{"formula": "chalcopyrite CuInTe2", "case": "biaxially strained by +2% in the (001) plane, cell otherwise fixed", "xc": "r²SCAN0", "computed band gap [eV]": 1.7, "measured": "unstrained CuInTe2 (I-42d): band gap 1.06 eV"}
{"formula": "Ca4RuO6", "sg": "R-3c", "xc": "HSE", "computed band gap [eV]": 1.5}
{"formula": "Pt2Ga5", "sg": "R-3m", "xc": "HISS+SOC", "computed band gap [eV]": 0.0}
{"formula": "Ba2HfSe4", "sg": "P21/m", "case": "[100], [010] shear strain component = +2.25%", "xc": "OFR2", "computed band gap [eV]": 2.3}
{"formula": "Sr2Zn7Al", "sg": "P-4m2", "xc": "HSE", "computed band gap [eV]": 0.0}
{"formula": "Ti5Mo4", "sg": "P-3m1", "xc": "r²SCAN+SOC", "computed band gap [eV]": 0.0}
{"formula": "Bi2WO6", "sg": "Aea2", "case": "+2% biaxial strain in the (100) plane", "xc": "DD-RSH-CAM", "computed band gap [eV]": 4.4}
{"formula": "CoCl3", "sg": "P-31m", "xc": "DD-RSH-CAM", "computed band gap [eV]": 4.4}
{"formula": "Ba2SrIn3Ge3H3", "sg": "R3", "xc": "HSE", "computed band gap [eV]": 0.9}
{"formula": "Bi2Te3", "sg": "Fdd2", "case": "biaxially strained by +1% in the (100) plane", "xc": "HSE", "computed band gap [eV]": 0.7, "measured": "unstrained Bi2Te3 (R-3m): band gap 0.13 eV (298 K)"}
{"formula": "Cr3Si-type Mo3Si", "case": "under uniaxial strain of -4.5% in the [001] direction, other dimensions fixed", "xc": "HSE", "computed band gap [eV]": 0.0, "measured": "unstrained Mo3Si (Pm-3n): band gap 0 eV (a metal, no gap)"}
{"formula": "BeSe", "sg": "P63/mmc", "case": "at a pressure of 6 GPa", "xc": "HSE", "computed band gap [eV]": 1.0, "measured": "BeSe (F-43m) at ambient pressure: band gap 4.0 eV"}
{"formula": "RuH3", "sg": "Pm-3m", "xc": "r²SCAN", "computed band gap [eV]": 0.0}
{"formula": "GaAl4AsSb4", "sg": "Imm2", "case": "at a pressure of 3 GPa", "xc": "r²SCAN", "computed band gap [eV]": 1.0}
{"formula": "Ba3PbO5", "sg": "P-43m", "xc": "evGW0@r²SCAN", "computed band gap [eV]": 1.9}
{"formula": "PbCd2Se3", "sg": "P3m1", "xc": "HSE", "computed band gap [eV]": 1.6}
{"formula": "GaAlPAs", "sg": "Pmm2", "case": "at 3 GPa", "xc": "evGW0@r²SCAN", "computed band gap [eV]": 1.9}
{"formula": "MoRh8", "sg": "I4/mmm", "case": "biaxially strained by -1% in the (001) plane", "xc": "GGA-PBEsol", "computed band gap [eV]": 0.0}
{"formula": "L10 CoPt", "xc": "GGA-PBEsol", "computed band gap [eV]": 0.0, "measured": "CoPt (phase not stated): band gap 0 eV (metallic, no gap)"}
{"formula": "AgSnBi", "sg": "I4mm", "xc": "r²SCAN+SOC", "computed band gap [eV]": 0.0}
{"formula": "LaAu2SbAs", "sg": "P4/nmm", "case": "with the lattice vectors of LaPd2SbAs", "xc": "r²SCAN", "computed band gap [eV]": 0.0}
{"formula": "Be8CoIrAl2", "sg": "P-4m2", "case": "at 1.5 GPa", "xc": "sX-LDA", "remark": "doubtful: the run may have ended in a false, metastable or unconverged electronic or spin state", "computed band gap [eV]": 0.0}
{"formula": "Mg2Zn2S3Te", "sg": "R3m", "xc": "HSE", "computed band gap [eV]": 1.3}
{"formula": "Pt2Si", "sg": "I4/mmm", "case": "-2% uniaxial strain along [110]", "xc": "GGA-PBEsol", "computed band gap [eV]": 0.0}